Calculated properties

formula, symmetry, system, method, remark, result, measured
LiAg7, Fm-3m, "Ni replacing Ag (next to 12 Ag), 1 in 28", MACE-MPA-0 (machine-learned potential), -, energy of substitution 0.6 eV, -
Ga2AlB2P5, R3m, -, PET-OMat-S (machine-learned potential), -, cell volume per atom 17 Å^3/atom, -
MnS, R-3m, -, DFT-PBEsol, -, a-axis lattice constant 3.579 Å; cell length c 8.655 Å, -
HfWO4, Pmn21, "(100)-oriented surface, 4.5 Å film", DFT-PBE, -, ionization potential 2.7 eV, -
MoReS2Te2, Imm2, "Cl replacing S (next to 2 Mo and 1 Re), 1 in 8", DFT-PBE, doubtful, mean density of states in a window of roughly ±0.4 eV centred on EF 0.345 states/eV per atom, -
In6Te5S, -, two-dimensional crystal, CHGNet 0.3.0 (machine-learned potential), doubtful: the cell and its end members may not have kept one structure, mixing enthalpy ΔH_mix with respect to InTe and InS in the same 2D structure 2.402 meV atom⁻¹, -
In2AlP2Sb, P3m1, "neutral Sb-on-P antisite (site 4 of 4), 36-atom cell", DFT-PBEsol, -, computed HOMO-LUMO energy gap ΔEHL 0.000 eV, -
ordered BaZr0.5Ti0.5O3, P4mm, -, PBE+U, -, cell volume per atom 14 Å^3/atom, -
Mg3Bi, Pm-3m, "(111) surface, 7.9 Å film", PBE+D3(BJ), doubtful: it includes the strain energy of another functional's geometry, surface energy 0.7 J/m², -
Li2KAgF4, I-4, -, DFT-PBE, -, E_form -2.4 eV per atom, -
WSSe, R3m, -, DFT (r2SCAN), -, computed minimum direct band gap 1.934 eV, "WSSe (alloy, P63/mmc): optical gap = 1.77 eV (1 layer, micro-photoluminescence peak)"
TiSn3S7Se, -, sheet, DFT-PBE, -, a-axis lattice constant 7.352 Å; unit cell dimension b 12.75 Å; thickness d from the bottommost to the topmost atom 3.054 Å, -
BiSb3Te6, Cm, -, SevenNet-l3i5+D3(BJ) (machine-learned potential), -, cell volume per atom 32 Å^3/atom, -
diamond cubic Si, -, -, GW (G₀W₀@PBE), -, computed bandgap energy 1.0 eV, band gap = 1.11 eV (298 K)
Cd3HgZnSe5, Cm, "neutral Cd vacancy (site 2 of 4), 40-atom cell, from the pure elements", DFT (r2SCAN), -, formation enthalpy 3.5 eV, -
L11 NiCu, R-3m, "(10-10)-oriented surface, 5.7 Å film", DFT-PBEsol, -, work function Φ 4.9 eV, -
rutile SnO2, -, "neutral vacant Sn site, under +3% of biaxial strain in the (001) plane, 24-atom cell, O-rich", MACE-MPA-0 (machine-learned potential), -, formation enthalpy 6.2 eV, -
SnPtS2Se2, Pm, -, PBE+D3(BJ), without LO-TO splitting, highest-frequency Γ mode without LO–TO splitting 308 cm⁻¹, -
wolframite InTaO4, P2/c, "(001)-oriented surface, 10.3 Å film", DFT (r2SCAN), -, surface energy 1.5 J/m², -
ordered Ge0.75Sn0.25, P-4m2, "neutral vacant Ge site (next to 4 Ge), 32-atom cell", DFT (r2SCAN), -, mean density of states in a window of roughly ±0.4 eV centred on EF 0.263 states/eV per atom, -
SiGe, Pmma, "(100) surface, 7.9 Å film, hydrogen-capped", DFT-PBEsol, -, surface energy referenced to the bulk and molecular H2 0.262 J/m², -
low cristobalite (SiO2), -, -, HSE06@PBE, -, computed bandgap energy 7.4 eV, SiO2 (phase not stated): band gap = 9.0 eV (300 K)
MnAlGe, -, "(100)-oriented film, about 8 Å thick, with Cr for the outermost Mn", DFT-PBEsol, -, total magnetic moment per atom 0.7 μB/atom, -
NaHF2, R-3m, "Li replacing Na, 1 in 8", MACE-MPA-0 (machine-learned potential), -, energy of substitution 0.0 eV, -
Na2HF, P4/mmm, "(110) surface, 4.7 Å film", HSE06@PBE, -, ionization potential 5.5 eV, -
ScSbSeTe2, R3m, "sheet, 2 layers", PBE+D3(BJ), doubtful, work function Φ 5.6 eV, -
ScCu2InO4, C2/m, "(010) surface, 4.8 Å film", hybrid DFT (HSE06), -, computed bandgap energy 1.8 eV, -
WCrSi4, Cmmm, "(100)-oriented surface, 9.0 Å film", DFT-PBEsol, doubtful, work function Φ 4.4 eV, -
NbN, I41md, "(110) surface, 6.1 Å film", DFT-PBE, -, CBM depth below vacuum 2.4 eV, -
ordered In0.25Al0.75N, P3m1, "neutral vacant In site (site 2 of 2), 48-atom cell", DFT-PBEsol, -, average outward breathing displacement of the defect's nearest neighbours 0.048 Å; maximum atomic displacement in the host lattice 0.212 Å, -
tetragonal FeTe, P4/nmm, "sheet, 1 layer", DFT-PBE, -, work function Φ 4.2 eV, "FeTe (P4/nmm): work function = 4.43 eV (film, 10 layers, (001) face, UPS)"
Co2FeAl, Fm-3m, -, DFT (LDA), -, average Fermi velocity 4.947 10⁵ m/s; maximum spin magnetic moment on a single atom 2.605 Bohr magnetons, "CoFe0.5Al0.5 (Pm-3m): ordered moment = 2.68 μB (film, 10 nm, for Fe, 300 K, XMCD sum rules)"